Simulation summary

Within PBEsol, the neutral In<sub>Al</sub> defect (site 4 of 4) in InAl<sub>4</sub>P<sub>4</sub>Sb [R3m, rhombohedral] (relative to the pure elements, supercell of 40 atoms) is found to have a defect formation enthalpy ΔH<sub>f</sub> of 0.6 eV.
Within r²SCAN+D3(BJ), an isolated sheet of ScInS<sub>3</sub> [P2<sub>1</sub>/m, monoclinic] (1L) is found to have an ionization potential of 6.8 eV.
Within r2SCAN, a neutral C-on-Si antisite (next to 4 Si) in Sn3Si4C3 [Cm] (30-atom cell) is found to have a mean radial shift ⟨Δr⟩ of the defect's first neighbours (negative if inward) of -0.323 Å and a maximum displacement of a host atom from its unrelaxed position of 0.349 Å.
An isolated sheet of YbOBr [P4/nmm, tetragonal] (2L) was studied in SevenNet-l3i5+D3(BJ) (machine-learned potential), where its energy of cleavage equals 0.3 J/m².
WSi<sub>3</sub>O<sub>8</sub> [C222, orthorhombic] was studied in RPA@r²SCAN (remark: doubtful: it includes the strain energy of another functional's geometry), where its energy of mixing ΔE<sub>mix</sub> (reference states: WO<sub>2</sub> and SiO<sub>2</sub>, both in space group I41/amd) equals 234.8 meV atom⁻¹.
Within PET-OMat-S (machine-learned potential), the neutral Rh<sub>Mg</sub> defect (13-fold site) in Mg<sub>6</sub>RhAg [I4/mmm, tetragonal] (relative to the pure elements, supercell of 72 atoms) is found to have a defect formation enthalpy ΔH<sub>f</sub> of 0.1 eV.
When Cs2SnCl6 (Fm-3m) is measured, the optical gap is 4.53 eV (powder, diffuse reflectance). Within HISS, Cs<sub>2</sub>SnCl<sub>6</sub> [P-3m1, trigonal] is found to have a calculated maximum gap around the Fermi energy of 4.807 eV and a calculated HOMO-LUMO gap of 4.807 eV.
A neutral Rh-on-Mg antisite (next to 3 Cu) in Ba4Mg2RhCu [P-6m2] (32-atom cell) was studied in vdW-DF2, where its average DOS within approximately ±0.4 eV of the Fermi level equals 0.821 states/eV per atom.
Within N12-SX, ordered PbS<sub>0.75</sub>Se<sub>0.25</sub>(100) surface [P2<sub>1</sub>/m, monoclinic] (7.9 Å thick film) is found to have an ionization potential of 4.8 eV.
The neutral Ti<sub>i</sub> defect in MgTi<sub>4</sub>O<sub>8</sub> [I-4m2, tetragonal] (26 atoms/cell) was studied in vdW-DF2 (remark: doubtful: the average over energy may be far from the value at the Fermi level itself, and can even change the other way), where its average DOS within approximately ±0.4 eV of the Fermi level equals 0.436 states/eV per atom.
NaCdSbS<sub>3</sub>(110) surface [C2/c, monoclinic] (8.5 Å thick film) was studied in r2SCAN, where its electron affinity equals 4.2 eV.
ScNi<sub>2</sub>Si [P6<sub>3</sub>/mmc, hexagonal] was studied in LDA, where its average DOS within approximately ±0.4 eV of the Fermi level equals 0.528 states/eV per atom.
Within HSE06, the neutral v<sub>Te</sub> defect (site 5 of 5) in a sheet of ordered Sb<sub>2</sub>S<sub>0.5</sub>Te<sub>2.5</sub> (20 atoms/cell) is found to have a calculated maximum gap around the Fermi energy of 0.431 eV and a calculated HOMO-LUMO gap of 0.431 eV.
An isolated sheet of SbAt<sub>3</sub> [R-3, rhombohedral] (3L) was studied in HSE06+D3(BJ), where its ionization potential equals 6.1 eV.
SnHgS2 [P-1] was studied in r²SCAN+SOC (remark: doubtful: it includes the strain energy of another functional's geometry), where its enthalpy of formation equals -0.3 eV/atom.
The neutral v<sub>Ge</sub> defect (site 1 of 3) in ordered Si<sub>0.5</sub>Ge<sub>0.5</sub> [P6<sub>3</sub>mc, hexagonal] (36-atom supercell, Ge-rich conditions) was studied in vdW-DF-cx (remark: doubtful: it includes the strain energy of another functional's geometry), where its defect formation enthalpy ΔH<sub>f</sub> equals 2.8 eV.
Eu2NiCuAl4 [Pm] was studied in PBEsol, where its volume equals 19 Å³ per atom.
Within HSE06, Pd<sub>5</sub>CuAs [P4/mmm, tetragonal] is found to have an average DOS within approximately ±0.4 eV of the Fermi level of 0.344 states/eV per atom.
Within r2SCAN, CdHg<sub>2</sub>Te<sub>3</sub> [Cmc2<sub>1</sub>, orthorhombic] is found to have a Hg–neighbour distance averaged over the 4 closest atoms of 2.848 Å.
Tl<sub>2</sub>Se<sub>5</sub> [C2/m, monoclinic] was studied in PBEsol, where its lowest zone-centre optic mode frequency (negative when imaginary) equals 35.03 cm-1.
Ir3Cu2 [R-3m] was studied in MACE-MPA-0 (machine-learned potential), where its G<sub>Hill</sub> equals 115.0 GPa, its Young's modulus (Voigt–Reuss–Hill average) equals 302.3 GPa, its elastic tensor component C<sub>11</sub> equals 508.7 GPa, its elastic tensor component C<sub>12</sub> equals 216.0 GPa, its elastic tensor component C<sub>13</sub> equals 151.1 GPa and its elastic tensor component C<sub>33</sub> equals 413.4 GPa.
Pt substituting for Y in CrB-type YSi [Cmcm] (6.25% Pt) was studied in r2SCAN, where its a-axis length equals 4.264 Å, its cell length b equals 10.53 Å, its cell parameter along the c axis equals 3.821 Å, its average nearest-neighbor distance at the 7-coordinate dopant site equals 3.053 Å and its per-atom volume change ΔV/V<sub>0</sub> equals -1.247 %.
Hf<sub>3</sub>In [P6<sub>3</sub>/mmc, hexagonal] was studied in PBEsol, where its volume equals 21 Å³ per atom.
The (100) surface of Rb2MgHF3 [Immm] (8.1 Å film) was studied in HISS+SOC, where its calculated lowest direct band-gap energy E<sub>dir</sub> equals 5.043 eV.